Computed values

Within SevenNet-l3i5+D3(BJ) (machine-learned potential), In2SeS in P-6m2 is found to have a bulk elastic modulus of 34 GPa. A two-dimensional crystal of GeSb2SeTe3 (-1.2% biaxial strain in its plane) was studied in DFT-PBE, where its theoretical electronic band gap equals 0.38 eV. Within DFT-PBEsol, Zr2FePt3 in R-3m (remark: doubtful) is found to have a near-Fermi-level density of states (DOS, window half-width ≈ 0.2 eV) of 1.025 states/eV per atom. Within DFT-PBE, AlH3 in R-3c (+1% uniaxial strain along [0001]) is found to have an energy relative to the unstrained structure of 0.231 meV per atom and a uniaxial stress σ (positive in tension) of 1.048 GPa. Within DFT-PBE, CoAl2Ru in No. 225 is found to have a ⟨v_F⟩ of 4.710 10⁵ m/s. Within DFT-PBE, GaBAs2 in No. 187 (remark: doubtful: it includes the strain energy of another functional's geometry) is found to have an E_form of 0.66 eV per atom. Within DFT-PBE, a two-dimensional crystal of WPI (on the lattice of WPBr) is found to have a lowest optical-branch frequency at the BZ center (negative for an imaginary mode) of 92.48 cm-1. Within DFT-PBE, Nb2ScRbO6 in No. 121 is found to have a near-Fermi-level density of states (DOS, window half-width ≈ 0.2 eV) of 0.612 states/eV per atom. Within LDA+U, GeTiO4 in No. 186 is found to have a relative energy vs. P-6m2 ordering of -17.67 meV per atom. Experiment gives RuSe2 (Pa-3) a formation enthalpy of -160 kJ/mol (at 298 K, from decomposition pressures). RuSe2 in No. 205 was studied in PBE+SOC (remark: doubtful: it includes the strain energy of another functional's geometry), where its E_form equals -0.40 eV per atom. Co7Mo3Nb2W in No. 160 (+0.75% biaxial strain in the (11-20) plane) was studied in DFT-PBEsol, where its near-Fermi-level density of states (DOS, window half-width ≈ 0.4 eV) equals 1.192 states/eV per atom, its spin polarisation near the Fermi level equals -6.17 %, its maximum local spin moment equals 0.998 Bohr magnetons, its energy relative to the unstrained structure equals 2.361 meV per atom and its average of the two in-plane principal stresses (tension taken as positive) equals 3.911 GPa. TaScBa2O6 in No. 123 (+1.5% biaxial strain in the (110) plane) was studied in DFT-PBE, where its strain perpendicular to the (110) plane equals -0.871 %. Cr2Ta3HfC6 in No. 5 (spins ferromagnetic) was studied in DFT-PBEsol, where its near-Fermi-level density of states (DOS, window half-width ≈ 0.4 eV) equals 0.445 states/eV per atom, its spin polarisation near the Fermi level equals 30.64 % and its maximum local spin moment equals 1.978 Bohr magnetons. Within DFT-PBE, ordered Sn0.5Ge0.5O2 in No. 65 is found to have an atomic volume of 11.1 Å³ per atom. BiSnAu2 in No. 187 was studied in DFT-PBEsol, where its atomic volume equals 23.9 Å³ per atom. Within SevenNet-l3i5 (machine-learned potential), ordered Sc0.25Ga0.75N in No. 221 (+0.5% biaxial strain in the (110) plane) (remark: without LO-TO splitting) is found to have an ω_max(Γ) of 543 cm-1. Measurements on BiAuLi2 (F-43m) find a volume of 18.38 Å³/atom (diffraction). BiAuLi2 in No. 216 was studied in PBE+D3(BJ), where its atomic volume equals 18.5 Å³ per atom. Within PBE+U, rutile NiF2 in P42/mnm (remark: doubtful) is found to have a directionally averaged hole effective mass (harmonic mean) of 2.298 m0. Within vdW-DF-cx, Ba2OBr2 in No. 72 is found to have an atomic volume of 30.8 Å³ per atom. SnMgN2 in No. 156 was studied in DFT-PBEsol, where its E_form equals -0.32 eV per atom. Ni3Pt2Fe5 in No. 123 (+1% biaxial strain in the (001) plane) was studied in DFT-r2SCAN, where its net spin moment equals 1.76 μ_B/atom. CdZnSSe in P3m1 (+0.75% biaxial strain in the (0001) plane) was studied in Stillinger-Weber (force field), where its energy relative to the unstrained structure equals 1.139 meV per atom and its average of the two in-plane principal stresses (tension taken as positive) equals 1.029 GPa. InB2AlP4 in No. 38 (-1% uniaxial strain along [001]) was studied in DFT-PBEsol, where its maximum distance from B to its first-shell neighbors equals 2.082 angstrom and its mean strain normal to the load axis equals 0.314 %. Experiment gives Co (Fm-3m) a volume of 11.17 Å³/atom (diffraction). Within DFT-PBE, Co in No. 225 is found to have an atomic volume of 10.9 Å³ per atom.